Within DFT (PBEsol), orthorhombic Nb-Ru-Ir-Co compound NbRuIrCo (Pmmm, No. 47) (at p = 3 GPa) is found to have a volume per atom of 13.4 Å³ per atom.

Within PET-MAD-S 1.6 (machine-learned potential), orthorhombic ordered Mg$_{0.5}$Cd$_{0.5}$O (Pmmn, No. 59) is found to have a volume per atom of 11.2 Å³ per atom.

monoclinic lutetium scandium zirconium phosphide (Lu$_{2}$ScZrP$_{4}$) (P2/m, No. 10) was studied in PET-OMAD-S (machine-learned potential), where its volume per atom equals 19.0 Å³ per atom.

orthorhombic ordered Si$_{0.5}$Ge$_{0.5}$ (Imm2, No. 44) was studied in PET-OMat-S (machine-learned potential), where its volume per atom equals 23.2 Å³ per atom.

Within PET-OMat-S (machine-learned potential), trigonal lithium mercury bismuth fluoride (LiHgBiF$_{6}$) (P3, No. 143) (uniaxially strained by +0.5% along [0001]) is found to have a volume per atom of 13.0 Å³ per atom.

Ga4NP3 (Amm2) was studied in r²SCAN+rVV10, where its volume per atom equals 17.7 Å³ per atom.

tetragonal zinc thallium selenide (ZnTl$_{2}$Se$_{4}$) (P$\bar{4}$2m, No. 111) was studied in PET-OMAD-S (machine-learned potential), where its volume per atom equals 27.6 Å³ per atom.

Within r²SCAN+D3(BJ), trigonal titanium tin telluride (TiSnTe$_{4}$) (P3m1, No. 156) is found to have a volume per atom of 30.3 Å³ per atom.

tetragonal palladium telluride (PdTe) (P4$_{2}$/mmc, No. 131) was studied in DFT (PBEsol), where its volume per atom equals 26.6 Å³ per atom. Experimentally, PdTe (P63/mmc) has a volume of 21.17 Å³/atom (diffraction).

Within rSCAN, zinc-blende GaP (F$\bar{4}$3m, No. 216) is found to have a volume per atom of 20.5 Å³ per atom. Experiment gives it a volume of 20.24 Å³/atom (diffraction).

Within HSE06 hybrid DFT, LiAgPb2I6 (R3) (at 8 GPa) is found to have a volume per atom of 30.2 Å³ per atom.

trigonal sodium lithium zinc sulfide (NaLiZnS$_{2}$) (P3m1, No. 156) was studied in DFT (PBEsol), where its volume per atom equals 17.9 Å³ per atom.

orthorhombic Nb-V-Ni compound NbVNi$_{2}$ (Imma, No. 74) was studied in PET-OMat-S (machine-learned potential), where its volume per atom equals 13.4 Å³ per atom.

Within vdW-DF2, GaAl2NP2 (Imm2) (at 6 GPa) is found to have a volume per atom of 17.0 Å³ per atom.

rhombohedral barium lanthanum tantalum oxide (Ba$_{2}$LaTaO$_{6}$) (R$\bar{3}$, No. 148) (biaxial ε$_{∥}$ = -1.2%, (10$\bar{1}$0) plane) was studied in MACE-MPA-0 (machine-learned potential), where its volume per atom equals 16.4 Å³ per atom.

cubic ZnBa$_{2}$SeO$_{6}$ (Fm$\bar{3}$m, No. 225) was studied in HSE06 hybrid DFT, where its volume per atom equals 12.6 Å³ per atom.

orthorhombic Ta-Ga compound Ta$_{3}$Ga (Pmmn, No. 59) was studied in r2SCAN meta-GGA, where its volume per atom equals 17.2 Å³ per atom.

Within PET-OMat-S (machine-learned potential), rhombohedral YLi$_{2}$O$_{6}$I (R$\bar{3}$, No. 148) (at p = 8 GPa) is found to have a volume per atom of 11.1 Å³ per atom.

tetragonal Hf-Ta-In compound HfTaIn$_{4}$ (P4/mmm, No. 123) (biaxial ε$_{∥}$ = -1%, (001) plane) was studied in rev-vdW-DF2, where its volume per atom equals 22.3 Å³ per atom.

Ga5As4Sb (Imm2) was studied in MS-B86bl, where its volume per atom equals 24.4 Å³ per atom.

tetragonal lanthanum scandium tin nitride (La$_{2}$Sc$_{2}$Sn$_{2}$N) (I4/mmm, No. 139) was studied in rSCAN, where its volume per atom equals 24.6 Å³ per atom.

trigonal ordered WS$_{0.5}$Se$_{1.5}$ (P3m1, No. 156) was studied in optB88-vdW, where its volume per atom equals 20.7 Å³ per atom.

Within DFT (PBEsol), V6Sn2O (Fm-3m) is found to have a volume per atom of 13.6 Å³ per atom.

Within PET-MAD-S 1.6 (machine-learned potential), trigonal Zn$_{3}$Hg$_{3}$S$_{4}$Se$_{2}$ (P3m1, No. 156) is found to have a volume per atom of 23.8 Å³ per atom.

MgScZr2 (Pmm2) was studied in r2SCAN meta-GGA, where its volume per atom equals 23.4 Å³ per atom.

Within DFT (PBEsol), PbBi2ZrO6 (R3) is found to have a volume per atom of 15.6 Å³ per atom.

In3GaP4 (P3m1) was studied in GFN1-xTB (tight binding), where its volume per atom equals 25.3 Å³ per atom.

tetragonal magnesium silver tin telluride (MgAg$_{2}$SnTe$_{4}$) (I$\bar{4}$2m, No. 121) was studied in DFT (PBEsol), where its volume per atom equals 32.7 Å³ per atom.

MoCu2 (Fd-3m) was studied in MS2, where its volume per atom equals 12.5 Å³ per atom.

Within PET-MAD-S 1.6 (machine-learned potential), InAlN2 (P3m1) (-0.5% biaxial strain in the (11-20) plane) is found to have a volume per atom of 12.8 Å³ per atom.

Within HSE06 hybrid DFT, rhombohedral cobalt palladium germanide (CoPdGe$_{4}$) (R$\bar{3}$m, No. 166) is found to have a volume per atom of 16.1 Å³ per atom.

cubic Zr-Au-Cu compound ZrAuCu$_{4}$ (F$\bar{4}$3m, No. 216) was studied in HISS, where its volume per atom equals 14.0 Å³ per atom.